Simulation summary

| Crystal | Space group | Case | measured | Method | Remark | Result |
|---|---|---|---|---|---|---|
| Cs$_2$NiO$_2$ | I4/mmm, No. 139 | gap: HSE06, wavelength: 589, thickness: 500 | - | r2SCAN+U with independent particles and HSE06's gap, at long wavelengths | - | independent-particle refractive index in the long-wavelength limit 1.76; Δn(ω→0) in the IPA 0.226 |
| K$_2$(BF$_4$)F$_2$ | Cm, No. 8 | - | - | r2SCAN+rVV10 | - | formation energy from the elements -2.85 eV/atom |
| AgIn$_3$P$_2$Se$_2$ | P-4m2, No. 115 | - | - | r2SCAN meta-GGA | - | high-frequency dielectric constant ε$_∞$ (r2SCAN) 9.09 |
| Ag2HgSnTe3S | P1 | (011) surface | - | r2SCAN+rVV10 | - | surface energy 0.35 J m-2 |
| Sc$_{16}$HfCo$_{24}$Ir$_7$ | C2/m, No. 12 | - | - | r2SCAN meta-GGA | - | formation energy from the elements -0.44 eV/atom |
| InSnTe | R-3m | start: HSE06 | - | GW (G₀W₀@HSE06) | - | calculated bandgap 0.30 eV |
| orthorhombic Bi$_2$SiO$_5$ | Cmc2$_1$, No. 36 | Va$_{\mathrm{Bi}}^{0}$ defect, bismuth chemical potential at its upper limit | - | r2SCAN meta-GGA | - | energy of formation 6.17 eV |
| La$_{18}$Mn$_8$ZnSb$_{36}$ | C2, No. 5 | - | - | r2SCAN meta-GGA | the magnetic order is undecided | total magnetic moment per atom 0.58 μB/atom |
| ZnMnSi2O6 | C2/c | (010) surface | - | r2SCAN meta-GGA | - | surface energy 0.84 J m-2 |
| K$_2$PtAs$_2$(100) | Cmcm, No. 63 | - | - | r2SCAN meta-GGA | perhaps lowered by a distortion | surface energy 0.33 J m-2 |
| Ti$_5$Al$_2$(112) | C2/m, No. 12 | - | - | r2SCAN meta-GGA | - | workfunction 4.34 eV |
| AgIn2SbTe2 | I-4m2 | - | - | r2SCAN+rVV10 | - | minimum site-exchange energy of two unlike atoms 0.47 eV |
| wurtzite-derived ZnTiN$_2$ | - | - | - | r2SCAN+rVV10 | - | incompressibility 174 GPa |
| In$_3$VO$_6$(11-20) | R-3, No. 148 | - | - | r2SCAN+U | - | surface energy 1.15 J m-2 |
| Ba8Sr7CaBi8In8O48 | P1 | - | - | B3LYP | - | total magnetic moment per atom 0.00 μB/atom |
| Hf$_3$Mn$_2$Ga$_6$ | Pmmn, No. 59 | - | - | r2SCAN meta-GGA | - | formation energy from the elements -0.46 eV/atom |
| hexagonal Na$_3$Sb | P6$_3$/mmc, No. 194 | - | volume = 29.48 Å³/atom (diffraction) | r2SCAN+rVV10 | - | V/N 28.6 Å³/atom |
| SrEuO2 | R-3m | - | - | r2SCAN meta-GGA | the magnetic order is undecided | maximum local magnetic moment 6.66 μ_B; μ$_{0M}$ 1.22 T; magnitude of the spin polarization at the Fermi level 89 %; magnetic energy difference ΔE = E$_{other}$ − E$_{FM}$ (lowest-energy other order) 2 meV per magnetic atom |
| LiPbInO4 | Imma | - | - | r2SCAN+rVV10 | - | V/N 13.4 Å³/atom |
| SrPbTi2O6 | Amm2 | - | - | r2SCAN+U | - | incompressibility 111 GPa |
| Sm2Co15Ga2 | R-3m | - | - | r2SCAN meta-GGA | - | V/N 13.1 Å³/atom |
| Ga$_8$Nb$_7$SbO$_{32}$ | Cm, No. 8 | - | - | r2SCANh | - | total magnetic moment per atom 0.00 μB/atom |
| LiCrSi$_2$O$_6$ | C2/c, No. 15 | - | volume = 10.15 Å³/atom (335 K, diffraction) | r2SCAN+U | - | V/N 10.2 Å³/atom |
| grossite CaAl$_4$O$_7$ | - | - | - | HSE06 hybrid DFT | - | calculated bandgap 5.83 eV |